In2GeS (space group Pmn2_1)
functional: AM05
remark: doubtful: it includes the strain energy of another functional's geometry
energy difference ΔE with respect to the I-42d ordered configuration: 36.09 meV per atom

Sc2GeSe4 (space group C2/m)
functional: r2SCAN
remark: doubtful
CBM effective mass: 0.80 m_e

Zr2TaVGe2 (space group Immm)
functional: r²SCAN+SOC
electronic DOS in a window of about ±0.2 eV centered on the Fermi energy: 0.464 states/eV per atom

HP1-SiS2
functional: PBEsol0
calculated electronic band gap: 4.94 eV

CaCu2As2 (space group P4/nmm)
functional: PBEsol
formation energy per atom: -0.53 eV/atom

Ti10PdPt (space group C2/m)
functional: PET-OMAD-S (machine-learned potential)
formation energy per atom: -0.29 eV/atom

Au8AgSn2 (space group C2/m)
functional: SG4
remark: doubtful: it includes the strain energy of another functional's geometry
formation energy per atom: -0.07 eV/atom

IrPdSi (space group P4/nmm)
functional: SevenNet-l3i5 (machine-learned potential)
remark: without LO-TO splitting
highest optical phonon frequency at Γ: 485 cm-1

AlB4N3P2 (space group R3m)
functional: r2SCAN
onset of the high-absorption region (α ≥ 10/μm): 4.517 eV
reflectance at 589 nm: 21.14 %
index of refraction at 589 nm: 2.702
k (589 nm): 0.020
index of refraction at 193 nm: 3.331
k (193 nm): 1.247

SnMoSe4 (space group Cm), under an applied pressure of 4 GPa
functional: LDA
electronic DOS in a window of about ±0.2 eV centered on the Fermi energy: 0.354 states/eV per atom

ordered MgSb0.5As1.5 (space group Cmc2_1), under an applied pressure of 2 GPa
functional: HSE06
CBM effective mass: 0.35 m_e

Hf4FeGa (space group P4/mcc)
functional: SevenNet-0 (machine-learned potential)
C44: 22.75 GPa
isotropic Poisson ratio (VRH): 0.396
longitudinal wave velocity of the polycrystalline aggregate: 3.531 km/s
polycrystalline transverse sound velocity: 1.467 km/s
ΘD (elastic): 184.4 K

hcp Nb
functional: HSE06
calculated electronic band gap: 0.00 eV
experiment: Nb (Im-3m): band gap = 0 eV (a metal, no gap)

PtI2Br (space group C2/c), -1% biaxial strain in the (001) plane
functional: HSE06
longest I bond length in the first coordination shell: 3.362 Å

Ni3AlGa2 (space group P4/mmm), under an applied pressure of 2.5 GPa
functional: r2SCAN
cell volume per atom: 11.7 A^3/atom

Mn2Fe3Ni5 (space group P4/mmm)
functional: MACE-MPA-0 (machine-learned potential)
Hill-averaged shear modulus GH: 77.72 GPa
Young's modulus (Voigt–Reuss–Hill average): 195.9 GPa
C11: 236.0 GPa
C12: 25.90 GPa
C13: 122.4 GPa
C33: 261.8 GPa

CaPb2Te3 (space group C2/c)
functional: PBEsol
calculated electronic band gap: 1.22 eV

CoPt (space group R-3m), at 9 GPa
functional: PBEsol
electronic DOS in a window of about ±0.2 eV centered on the Fermi energy: 0.998 states/eV per atom
average electron speed at the Fermi level: 4.144 10⁵ m/s
spin polarisation of the electronic states near the Fermi level: -62.35 %
largest atomic spin magnetic moment: 1.809 μB
experiment: CoPt (P4/mmm) at ambient pressure: ordered moment = 1.7 μB (powder, for Co, neutron diffraction)

C6H8In2O4 (space group P-1)
functional: r²SCAN+D3(BJ)
cell volume per atom: 10.6 A^3/atom

WTi5Al2 (space group P-4m2)
functional: HSE06
electronic DOS in a window of about ±0.2 eV centered on the Fermi energy: 0.662 states/eV per atom
spin polarisation of the electronic states near the Fermi level: 41.65 %
largest atomic spin magnetic moment: 0.869 μB

Ti3Si4C7 (space group R3m), under an applied pressure of 3 GPa
functional: r2SCAN
onset of the high-absorption region (α ≥ 10/μm): 1.526 eV
reflectance at 589 nm: 33.80 %
index of refraction at 589 nm: 3.598
k (589 nm): 0.774
index of refraction at 193 nm: 2.520
k (193 nm): 1.502

ZrSnS2Se2 (space group P3m1), +2.4% biaxial strain in the (0001) plane
functional: PBEsol
calculated electronic band gap: 0.52 eV

SC16 GaAs, -3% [111] uniaxial strain
functional: HSE06
E(ε) − E(0): 7.775 meV per atom
σ (uniaxial, tension positive): -3.906 GPa

CH4N2Te (space group Pnma)
functional: GW (G₀W₀@HSE06)
calculated smallest valence-to-conduction band gap at the same k-point: 5.142 eV